In the lab, Rh (Fm-3m) shows a volume of 13.75 Å³/atom (diffraction). metallic rhodium (Fm-3m) (ISPIN = 1) was studied in r2SCAN meta-GGA, where its atomic volume equals 13.7 Å³/atom.
Mg4Zn12Se15S (Cm) was studied in r2SCANh, where its atomic volume equals 23.3 Å³/atom.
Al2CoFe4 (R3m) was studied in r2SCAN meta-GGA, where its atomic volume equals 11.9 Å³/atom.
Experimentally, Ag3BO3 (R-3c) has a volume of 13.59 Å³/atom (diffraction). silver(I) orthoborate (R-3c) was studied in r2SCAN meta-GGA, where its atomic volume equals 13.6 Å³/atom.
ReTe8Se7O32 (P1) was studied in r2SCAN meta-GGA, where its atomic volume equals 15.8 Å³/atom.
Within r2SCAN+rVV10, Ag2Ga2TeSe3 (C2) is found to have an atomic volume of 25.8 Å³/atom.
Within r2SCAN meta-GGA, AgY4S2 (Cmcm) is found to have an atomic volume of 24.4 Å³/atom.
Ga3CoSc3 (C2/m) was studied in r2SCAN meta-GGA, where its atomic volume equals 18.3 Å³/atom.
InCuTi (P63/mmc) was studied in r2SCAN meta-GGA, where its atomic volume equals 16.7 Å³/atom.
Experimentally, Mg2P2O7 (C2/m) has a volume of 10.69 Å³/atom (diffraction). Within r2SCAN meta-GGA, β-Mg2P2O7 (C2/m) is found to have an atomic volume of 10.6 Å³/atom.
When Ag2RbSbS4 (P3221) is measured, the volume is 26.49 Å³/atom (diffraction). Ag2RbSbS4 (P3221) was studied in r2SCAN+rVV10, where its atomic volume equals 26.2 Å³/atom.
Within r2SCAN meta-GGA, ReTa7Ba8O16N8 (P4mm) is found to have an atomic volume of 14.1 Å³/atom.
Within r2SCAN meta-GGA, Cs2SeS (P31m) is found to have an atomic volume of 42.6 Å³/atom.
Within r2SCAN meta-GGA, GaInS3 (P61) is found to have an atomic volume of 23.9 Å³/atom.
When TaSiAs (P4/nmm) is measured, the volume is 16.03 Å³/atom (diffraction). TaSiAs (P4/nmm) was studied in r2SCAN meta-GGA, where its atomic volume equals 16.1 Å³/atom.
ReCaN3 (C2/c) was studied in HSE06 hybrid DFT, where its atomic volume equals 15.7 Å³/atom.